hexagonal NiSe (space group P63/mmc) by PET-OMat-S (machine-learned potential) → Hill-averaged shear modulus GH 27.38 GPa, Hill-averaged Young's modulus 75.86 GPa, second-order elastic constant C11 151.8 GPa, second-order elastic constant C12 98.24 GPa, second-order elastic constant C13 83.43 GPa, second-order elastic constant C33 158.0 GPa
barium aluminum tantalate (space group Fm-3m) by LDA → ΔEf -3.55 eV/atom
AuIn2 (space group Fm-3m) by r²SCAN → N(E) within ~0.2 eV of EF 0.328 states/eV per atom, mean Fermi velocity ⟨vF⟩ 12.17 10⁵ m/s
Mg2ZnO3 (space group I4/mmm), +2.25% biaxial strain in the (001) plane by GW (G0W0@PBE) → theoretical direct gap Eg,dir 5.106 eV
RbW (space group Pm-3m) by PBEsol → density 9.498 g/cm³, mean nearest-neighbour distance 3.127 Å, average distance between Rb and its 8 nearest neighbours 3.127 Å, average distance between W and its 8 nearest neighbours 3.127 Å
ScAl2N3 (space group P3m1), at the lattice parameters of GaAl2N3 by PBEsol → mean nearest-neighbour distance 1.872 Å, ⟨dNN⟩ (Sc site, 4-fold coordination) 1.991 Å
VWSi4 (space group Cmmm) by LDA → N(E) within ~0.2 eV of EF 0.326 states/eV per atom
AuGa2 (space group Fm-3m), at 5 GPa by r²SCAN → N(E) within ~0.2 eV of EF 0.275 states/eV per atom, mean Fermi velocity ⟨vF⟩ 11.68 10⁵ m/s, directionally averaged bare plasma frequency 7.821 eV, directionally averaged resistivity–mean free path product 11.04 10⁻¹⁶ Ω m²
InGaN2 (space group R3m), ε_[0001] = +1%, uniaxial by PBE+D3 (remark: doubtful: the gap is so narrow that the bands may be crossed or inverted) → theoretical direct gap Eg,dir 0.083 eV [expt.: In0.5Ga0.5N (alloy, wurtzite, P63mc): band gap 1.75 eV (film, 295 K, optical absorption)]
sodium indate (space group R-3m) by PBE → mean atomic volume 13.1 Å^3/atom
B2 ruthenium aluminide (space group Pm-3m), external pressure of 10 GPa by r²SCAN (remark: without LO-TO splitting) → maximum zone-center phonon frequency (no LO-TO splitting) 350 cm-1
MgHgS2 (space group P-4m2), -3% uniaxial strain along [001] by revPBE → orientationally averaged effective hole mass (harmonic average) 0.397 mₑ